First-principles data

vdW-DF-C09 predicts that marcasite-type ruthenium diantimonide (Pnnm) (under biaxial strain of -2.4% in the (001) plane) (remark: without LO-TO splitting) has a top zone-centre optical mode of 276 cm-1.
GGA-PBEsol gives BaPbTi2O6 (Amm2) (remark: without LO-TO splitting) a top zone-centre optical mode of 771 cm-1.
PET-MAD-S 1.6 (machine-learned potential) gives Cu3TaAs2I2 (Cmm2) (at 1.5 GPa) (remark: without LO-TO splitting) a top zone-centre optical mode of 284 cm-1.
GGA-PBEsol predicts that Hf3TaC4 (Pm-3m) (remark: without LO-TO splitting) has a top zone-centre optical mode of 605 cm-1.
PET-OMAD-S (machine-learned potential) gives TiTa5C6 (P-3m1) (remark: without LO-TO splitting) a top zone-centre optical mode of 701 cm-1.
GGA-PBE predicts that CuAg3O2 (R-3m) (remark: without LO-TO splitting) has a top zone-centre optical mode of 617 cm-1.
PET-OMAD-S (machine-learned potential) predicts that Ta2S5 (C2/m) (remark: doubtful: it relaxed to a cell whose proportions differ from the given one's by over 8%; without LO-TO splitting) has a top zone-centre optical mode of 427 cm-1.
GGA-PBEsol gives TlAlSSe (R3m) (under biaxial strain of +1.5% in the (0001) plane) (remark: without LO-TO splitting) a top zone-centre optical mode of 350 cm-1.
SevenNet-0 (machine-learned potential) gives Ca2ZrSnO6 (P4/mmm) (remark: without LO-TO splitting) a top zone-centre optical mode of 796 cm-1.
LDA predicts that hexagonal Na3Bi (P63/mmc) (remark: without LO-TO splitting) has a top zone-centre optical mode of 196 cm-1.
LDA gives a 2D slab of nickel(II) fluoride (remark: doubtful; without LO-TO splitting) a top zone-centre optical mode of 449 cm-1.
GGA-PBE predicts that Mg3CdZn2Te6 (P3m1) (remark: without LO-TO splitting) has a top zone-centre optical mode of 274 cm-1.
LDA predicts that alpha-cesium chloride (remark: without LO-TO splitting) has a top zone-centre optical mode of 112 cm-1. Experiment gives CsCl (Pm-3m) a highest zone-centre phonon of 101 cm⁻¹ (film, far-infrared transmission).
PET-OMAD-S (machine-learned potential) gives Ta2MoS8 (Cmmm) (remark: without LO-TO splitting) a top zone-centre optical mode of 470 cm-1.
PET-MAD-S 1.6 (machine-learned potential) predicts that NaAgSe (P4/nmm) (remark: without LO-TO splitting) has a top zone-centre optical mode of 171 cm-1.
r²SCAN gives NaLuSe2 (R-3m) (remark: without LO-TO splitting) a top zone-centre optical mode of 190 cm-1.
PBE+D3(BJ) predicts that α-SnO (P4/nmm) (+1.5% biaxial strain in the (001) plane, other dimensions held) (remark: without LO-TO splitting) has a top zone-centre optical mode of 423 cm-1.
PET-OMat-S (machine-learned potential) gives TaMoGeSi3 (P4mm) (remark: without LO-TO splitting) a top zone-centre optical mode of 361 cm-1.
GGA-PBE gives RuSi2 (Fm-3m) (remark: without LO-TO splitting) a top zone-centre optical mode of 252 cm-1.
revPBE predicts that hexagonal cadmium telluride (under biaxial strain of +1% in the (0001) plane) (remark: without LO-TO splitting) has a top zone-centre optical mode of 132 cm-1. In the lab, unstrained CdTe (F-43m) shows a highest zone-centre phonon of 141 cm⁻¹ (Raman scattering).
GGA-PBEsol predicts that Ga3Al3As5Sb (P3m1) (under biaxial strain of -1% in the (0001) plane) (remark: without LO-TO splitting) has a top zone-centre optical mode of 373 cm-1.
vdW-DF-cx gives zinc silicon nitride (P3m1) (under biaxial strain of +0.75% in the (0001) plane) (remark: without LO-TO splitting) a top zone-centre optical mode of 987 cm-1.
PET-OMat-S (machine-learned potential) gives ScInN2 (P-6m2) (uniaxial strain ε = +3.6% along [0001]) (remark: without LO-TO splitting) a top zone-centre optical mode of 545 cm-1.
PBE+D3(BJ) gives TlSbO2 (P4mm) (under biaxial strain of -2.25% in the (001) plane) (remark: without LO-TO splitting) a top zone-centre optical mode of 503 cm-1.
GGA-PBEsol gives NaLi3H8N4 (C2) (at 1.5 GPa) (remark: without LO-TO splitting) a top zone-centre optical mode of 3400 cm-1.
GGA-PBEsol gives otavite (cadmium carbonate) (remark: without LO-TO splitting) a top zone-centre optical mode of 1389 cm-1. As measured, it has a highest zone-centre phonon of 1393 cm⁻¹ (powder, Raman at ambient conditions).
PET-OMAD-S (machine-learned potential) gives Sc3Al2N5 (C2/m) (remark: without LO-TO splitting) a top zone-centre optical mode of 724 cm-1.
GGA-PBEsol gives Na2PdC2 (P-3m1) (under biaxial strain of -1% in the (0001) plane) (remark: without LO-TO splitting) a top zone-centre optical mode of 1847 cm-1. As measured, unstrained Na2PdC2 (P-3m1) has a highest zone-centre phonon of 1862 cm⁻¹ (powder, Raman).
rev-vdW-DF2 predicts that cinnabar mercuric telluride (remark: without LO-TO splitting) has a top zone-centre optical mode of 159 cm-1. In the lab, HgTe (zinc blende, F-43m) shows a highest zone-centre phonon of 116 cm⁻¹ (film, 1.5 K, resonant Raman scattering).
GGA-PBE predicts that zinc(II) oxide (F-43m) (uniaxial strain ε = +1.6% along [111]) (remark: without LO-TO splitting) has a top zone-centre optical mode of 357 cm-1. In experiments on unstrained ZnO (P63mc), the highest zone-centre phonon is 551.7 cm⁻¹ (single crystal, 10 K, inelastic neutron scattering).
EAM (force field) predicts that FePtNi2 (P-3m1) (remark: without LO-TO splitting) has a top zone-centre optical mode of 307 cm-1.
revPBE gives HfZr4N5 (I4/m) (remark: without LO-TO splitting) a top zone-centre optical mode of 486 cm-1.